First-principles data

Pt3Te22 (space group Cm), wavelength: 633, thickness: 10; r2SCAN, from the optical spectrum; ω_p,intra 6.84 eV
Cu2Ge3As2Te2 (space group Pc), wavelength: 1064, thickness: 10; r2SCAN+rVV10, from the optical spectrum; ω_p,intra 3.51 eV
Y4ZnS3 (space group I4/mmm); r2SCAN, from the optical spectrum; ω_p,intra 2.52 eV
Y3N2F2 (space group R-3m); r2SCAN+D4, from the optical spectrum; ω_p,intra 3.72 eV
Na2Cu3Se3 (space group Cmcm); r2SCAN+rVV10, from the optical spectrum; ω_p,intra 2.95 eV
cubic perovskite SrVO3; r2SCAN, from the optical spectrum; ω_p,intra 3.26 eV [measured: SrVO3 (Pm-3m): plasma energy = 2.42 eV (film, Drude fit to infrared ellipsometry)]
ScW2C3 (space group P63/mmc); r2SCAN, from the optical spectrum; ω_p,intra 4.33 eV
Ca2Y6BiSe7 (space group Fm-3m); r2SCAN, from the optical spectrum; ω_p,intra 2.95 eV
SiC2 (space group Pbam); r2SCAN+rVV10, from the optical spectrum; ω_p,intra 3.23 eV
Ba4SrO4 (space group I4mm); r2SCAN, from the optical spectrum; ω_p,intra 2.28 eV
LaMnTe4 (space group P4/nmm); r2SCAN+rVV10, from the optical spectrum; ω_p,intra 4.75 eV
TiW6Re3 (space group P4/mmm); r2SCAN, from the optical spectrum; ω_p,intra 4.15 eV
Ag3O (space group P-31m); r2SCAN+rVV10, from the optical spectrum; ω_p,intra 1.92 eV
La2BiO2 (space group I4/mmm); r2SCAN, from the optical spectrum; ω_p,intra 4.18 eV
CuAl2S4 (space group Fd-3m); r2SCAN, from the optical spectrum; ω_p,intra 2.60 eV
K12TaO6 (space group R-3); r2SCAN, from the optical spectrum; ω_p,intra 1.80 eV